Compound  Symmetry  Theory  Remark  ΔH_f [eV/atom]  experimental value
argutite (germania)  -  PBEsol  -  -1.7  formation enthalpy -580.1 kJ/mol, or -2.004 eV/atom (298.15 K)
PbAl2Te4  I422, #97  revPBE  -  -0.4  -
KSc2TaO6  P4mm, #99  RPBE  -  -2.7  -
BaCaHf2O6  Pmm2, #25  PBEsol  -  -3.4  -
Dy2CrSbO7  Imma, #74  PBE+U  -  -3.1  -
Ga2GeSiO7  Cm, #8  PBEsol  -  -2.1  -
CoNi2Cu  P2/m, #10  PBE  doubtful: it includes the strain energy of another functional's geometry  0.1  -
SrSnS3  P63mc, #186  MACE-MPA-0 (machine-learned potential)  -  -0.9  -